{"formula": "rock-salt InN", "case": "at the lattice parameters of HfN", "xc": "DFT-r2SCAN", "computed direct gap Eg,dir [eV]": 2.448, "experimental value": "unstrained InN (P63mc): band gap = 0.7 eV (approximate)"}
{"formula": "AlLaO3", "sg": "Imma", "case": "[001] axis strained uniaxially by +2%", "xc": "DFT-PBEsol", "remark": "doubtful", "harmonic average of the effective mass of holes over crystal directions [m0]": 0.996}
{"formula": "SnSi2O6", "sg": "C2", "xc": "SevenNet-0 (machine-learned potential)", "volume per atom [Å^3/atom]": 15.0}
{"formula": "LiSi2N3", "sg": "Cmc21", "case": "under +3.38% shear between [100] and [001]", "xc": "DFT (LDA)", "avg. NN distance rNN [angstrom]": 1.761, "shortest center-to-vertex distance in the Li coordination polyhedron [angstrom]": 2.028, "distance from lithium to the furthest atom in its first coordination sphere [angstrom]": 2.182}
{"formula": "CuLi2Sb", "sg": "Fm-3m", "case": "on the lattice of NaLi2Sb", "xc": "HSEsol", "magnetic moment per atom [μ_B/atom]": 0.00}
{"formula": "α-Al2O3", "case": "-3.6% (0001) biaxial strain", "xc": "DFT-PBEsol", "harmonic average of the effective mass of holes over crystal directions [m0]": 1.125}
{"formula": "tetragonal WO3", "sg": "P4/nmm", "case": "-1.5% biaxial strain parallel to (100), zero out-of-plane strain", "xc": "PW91", "remark": "doubtful: it includes the strain energy of another functional's geometry", "strain energy per atom [meV/atom]": 27.91}
{"formula": "Ta2YLaO8", "sg": "P2", "xc": "DFT-PBE", "volume per atom [Å^3/atom]": 13.4}
{"formula": "SnSiO4", "sg": "Cmmm", "xc": "DFT-PBE", "distance from tin to the furthest atom in its first coordination sphere [angstrom]": 2.104}
{"formula": "ZnO", "sg": "F-43m", "case": "-4.5% biaxial strain in the (110) plane", "xc": "DFT-PBEsol", "density [g cm⁻³]": 5.965, "avg. NN distance rNN [angstrom]": 1.951, "shortest center-to-vertex distance in the O coordination polyhedron [angstrom]": 1.951, "distance from oxygen to the furthest atom in its first coordination sphere [angstrom]": 1.954, "strain perpendicular to the (110) plane [%]": 4.883, "experimental value": "unstrained ZnO (hexagonal (6mm), P63mc): density = 5.68 g/cm³ (single crystal)"}
{"formula": "cementite (Fe3C)", "sg": "Pnma", "case": "-1% uniaxial strain along [001]", "xc": "RPBE", "magnetic moment per atom [μ_B/atom]": 1.44, "experimental value": "unstrained Fe3C (cementite, Pnma): saturation moment per atom = 1.2 μB (291 K, average per Fe atom at 18 C)"}
{"formula": "half-Heusler BiPdY", "case": "[110] axis strained uniaxially by +1%", "xc": "PET-MAD-S 1.6 (machine-learned potential)", "lowest zone-center optical phonon frequency (negative if imaginary) [cm-1]": 123.5}
{"formula": "TaAlCa2O6", "sg": "P4/mmm", "xc": "MACE-MPA-0 (machine-learned potential)", "remark": "without LO-TO splitting", "top zone-centre optical mode [cm-1]": 774}
{"formula": "cuprite Cu2O", "xc": "DFT-r2SCAN", "lowest zone-center optical phonon frequency (negative if imaginary) [cm-1]": 72.12}
{"formula": "Al6Ni2PtRh3", "sg": "P4mm", "xc": "DFT-r2SCAN", "E_f [eV per atom]": -0.96}
{"formula": "AlIn3B2N6", "sg": "Cm", "case": "under an applied pressure of 2.5 GPa", "xc": "DFT-PBEsol", "volume per atom [Å^3/atom]": 10.8}
{"formula": "Sn2CuNi", "sg": "P3m1", "xc": "DFT-PBEsol", "density [g cm⁻³]": 8.569, "avg. NN distance rNN [angstrom]": 2.553, "unit-cell edge length a [angstrom]": 3.997, "cell length c [angstrom]": 15.12, "average of the 8 shortest interatomic distances from the Ni site [angstrom]": 2.575}
{"formula": "Ta2LiNaSe6", "sg": "Cmmm", "xc": "TPSS", "volume per atom [Å^3/atom]": 23.6}
{"formula": "InAuCu2", "sg": "F-43m", "case": "under an applied pressure of 12 GPa", "xc": "DFT-PBEsol", "unit-cell edge length a [angstrom]": 6.105, "density [g cm⁻³]": 12.81, "avg. NN distance rNN [angstrom]": 2.643, "shortest center-to-vertex distance in the In coordination polyhedron [angstrom]": 2.643, "distance from indium to the furthest atom in its first coordination sphere [angstrom]": 2.643, "relative change in volume ΔV/V0 [%]": -7.049}
{"formula": "MnCdS2", "sg": "Cm", "case": "[010] axis strained uniaxially by -0.8%", "xc": "DFT-PBEsol", "unit-cell edge length a [angstrom]": 6.850, "b [angstrom]": 3.978, "cell length c [angstrom]": 6.547, "density [g cm⁻³]": 4.310, "avg. NN distance rNN [angstrom]": 2.391, "shortest center-to-vertex distance in the S coordination polyhedron [angstrom]": 2.354}
{"formula": "Al3GaIn2S9", "case": "2D sheet", "xc": "DFT-PBEsol", "computed direct gap Eg,dir [eV]": 1.602}
{"formula": "AlGaInN3", "sg": "P3m1", "xc": "DFT (LDA)", "conduction-band effective mass [m0]": 0.14}
{"formula": "fluorite TiO2", "xc": "DFT-PBEsol", "c44 [GPa]": 33.34, "polycrystalline Poisson's ratio ν (Hill average)": 0.351, "experimental value": "TiO2 (rutile, P42/mnm): Poisson's ratio = 0.278 (single crystal, 298 K, Hill average from single-crystal constants, ultrasonic pulse)"}
{"formula": "Au3Li", "sg": "Pm-3m", "case": "at the lattice parameters of NiAu3", "xc": "RPBE", "longitudinal sound speed in the polycrystalline material [km s⁻¹]": 3.144, "aggregate shear-wave velocity VS [km s⁻¹]": 1.356, "θD from the mean sound velocity [K]": 177.7}
{"formula": "Ca4MoCr3O12", "sg": "P1", "xc": "PBE+U", "E_f [eV per atom]": -2.70}
{"formula": "ilmenite-type TiMnO3", "case": "-1.5% (0001) biaxial strain", "xc": "PET-OMat-S (machine-learned potential)", "volume per atom [Å^3/atom]": 11.1, "experimental value": "unstrained TiMnO3 (R-3): volume = 10.89 Å³/atom (diffraction)"}
{"formula": "21R-SiC", "xc": "PET-OMAD-S (machine-learned potential)", "energy relative to the P63mc (form 1) phase [meV/atom]": -0.61}
{"formula": "BiSbSeTe2", "sg": "C2/m", "xc": "r2SCAN+D3(BJ)", "E_f [eV per atom]": -0.27}
{"formula": "Hf2CSi", "sg": "Imm2", "xc": "WC", "E_f [eV per atom]": -0.36}
{"formula": "NbHf", "sg": "Pm-3m", "xc": "PW91", "remark": "doubtful: it includes the strain energy of another functional's geometry", "E_f [eV per atom]": 0.12}
{"formula": "NiFeB", "sg": "Cm", "xc": "MACE-MPA-0 (machine-learned potential)", "E_f [eV per atom]": -0.25}
{"formula": "Sn2Rb2Cl3I3", "sg": "Pmmm", "xc": "DFT-PBE", "computed electronic band gap [eV]": 0.17}